| crystal | symmetry | case | theory | remark | result | experiment |
|---|---|---|---|---|---|---|
| ZrCoBC | - | (100) film, about 10 Å thick (on the ordered crystal's own axes), with Fe for the outermost Co | PBEsol | - | net magnetic moment 0.14 μB/atom | - |
| Al5GaIn2S4Se2Te2 | Cm, #8 | - | HSE06+D3 | - | volume 26.1 Å³/atom | - |
| CoC14N2H18O5 | Pm, #6 | substitutional phosphorus on the oxygen site (PO) (site 1 of 5), 1 in 5 | HSE06 | doubtful | calculated widest gap near the Fermi level 1.978 eV | - |
| Sc2AsSe | R-3m | (11-20) surface, 9.5 Å film | PBEsol | - | surface energy 1.24 J/m2 | - |
| YGaAl2 | P4/mmm | neutral Y interstitial, 32-atom cell | rev-vdW-DF2 | - | density of states within about 0.4 eV of the Fermi level 0.430 states/eV per atom | - |
| AgSSrTe2Y | Cmcm, #63 | neutral silver on the yttrium site (AgY), 36-atom cell, from the pure elements | MACE-MPA-0 (machine-learned potential) | - | formation energy 4.15 eV | - |
| TiV5 (110) surface | C2/m, #12 | 14.5 Å film | HSE06 | - | work function 3.83 eV | - |
| Co5Pt2Rh | I4/mmm, #139 | neutral rhodium vacancy (VRh), 32-atom cell | r²SCAN | - | density of states within about 0.4 eV of the Fermi level 0.817 states/eV per atom; spin polarisation near the Fermi level -65.87 %; net spin moment of the cell 47.22 μB; largest spin moment on one atom 2.195 μB | - |
| Ag4GeS6Si | Cm, #8 | - | PBEsol | - | formation energy -0.31 eV/atom | - |
| LuPdSi | Fdd2, #43 | - | PBEsol+DMFT | - | largest lasting moment of a d shell in the paramagnet 0.000 μB; largest instantaneous moment of a d shell 0.767 μB; mass enhancement of the quasiparticles 1.005 | - |
| CaGeTa (101) surface | P4/nmm, #129 | 14.3 Å film | optPBE-vdW | doubtful: it includes the strain energy of another functional's geometry | surface energy 1.69 J/m2 | - |
| Hf2MnN12Nb2Ti7 | Imma, #74 | far pair | PBEsol+DMFT | - | largest lasting moment of a d shell in the paramagnet 4.487 μB; largest instantaneous moment of a d shell 4.548 μB | - |
| Pb5S4Se2Sn | Pm, #6 | neutral sulfur on the selenium site (SSe) (next to 5 Pb and 1 Sn), 24-atom cell | r²SCAN | - | mean outward shift of the defect site's first shell of neighbours -0.046 Å; largest shift of a host atom 0.074 Å | - |
| CoCuNiSi | F-43m, #216 | substitutional iridium on the cobalt site (IrCo), 1 in 8 | PET-OMat-S (machine-learned potential) | - | substitution energy -0.01 eV | - |
| CuO4W | P21/c, #14 | - | HSE06 | not the ground state | largest spin moment on one atom 0.781 μB | CuO4W (P-1): ordered moment 0.67 μB (for Cu) |
| MAX-phase CGaTi2 | - | substitutional germanium on the carbon site (GeC), 1 in 8 | LDA | - | density of states within about 0.4 eV of the Fermi level 0.440 states/eV per atom | - |
| Au3CaZn3 (0001) surface | P63/m, #176 | 4.2 Å film | PET-OMat-S (machine-learned potential) | - | surface energy 0.67 J/m2 | - |
| Ba2HfO8Pb4 | I4/mmm, #139 | - | SevenNet-0 (machine-learned potential) | doubtful: the cell and its end members may not have kept one structure | energy of mixing from Ba6HfO8 and Pb6HfO8 in the Fm-3m structure -6.379 meV/atom | - |
| hexagonal diamond (C) | - | - | r²SCAN | - | hole mass (harmonic mean over directions) 0.424 m_e | C (diamond, Fd-3m): hole mass 1.1 m_e (single crystal, effective mass from Hall data, natural p-type, Hall measurements) |
| YHfNi2Al4 | Amm2 | neutral Y vacancy, 32-atom cell, from the pure elements | SevenNet-0 (machine-learned potential) | - | formation energy 2.44 eV | - |
| BInIr3 | Pm-3m, #221 | neutral indium vacancy (VIn), 40-atom cell, from the pure elements | LDA | doubtful: it includes the strain energy of another functional's geometry | formation energy 3.23 eV | - |
| PdTe2O5 | C2/c | - | PBEsol | doubtful: it relaxed to a cell whose proportions differ from the given one's by over 8% | calculated widest gap near the Fermi level 0.716 eV; calculated gap between filled and empty levels 0.716 eV | - |
| Au2IrZn5 | C2/m, #12 | neutral zinc on the gold site (ZnAu), 32-atom cell | r²SCAN | - | mean outward shift of the defect site's first shell of neighbours -0.029 Å; largest shift of a host atom 0.106 Å | - |
| TiNbGe | P-62m | - | BEEF-vdW | - | density of states within about 0.2 eV of the Fermi level 0.777 states/eV per atom | - |
| S4SnV (001) surface | P21/c, #14 | 9.3 Å film | HSE12 | - | calculated band gap 0.00 eV | - |
| NpOSe | P4/nmm, #129 | - | PBEsol+U+D3(BJ) | doubtful | density of states within about 0.4 eV of the Fermi level 0.826 states/eV per atom; spin polarisation near the Fermi level 65.99 % | - |
| In | I4/mmm | - | HSE06 | doubtful | density of states within about 0.4 eV of the Fermi level 0.374 states/eV per atom | - |
| HfN2Sc (110) surface | P4/mmm, #123 | 4.5 Å film | HSE06 | - | work function 2.14 eV | - |
| AlF2GaS2 | Pm, #6 | - | HSE06+D3 | - | energy of mixing from GaSF and AlSF in the P3m1 structure 0.270 meV/atom | - |
| CaAu2SiS4 | I222 | - | mBJ | - | hole mass (harmonic mean over directions) 0.588 m_e; median energy of the optical transitions 6.611 eV | - |
| FeMnSi2 | P21, #4 | neutral interstitial hydrogen (H_i), 32-atom cell, from the pure elements | HSE06 | doubtful: it includes the strain energy of another functional's geometry | formation energy 0.93 eV | - |
| As2Au3KNa2 | R-3m, #166 | - | HSE06 | - | volume 24.5 Å³/atom | - |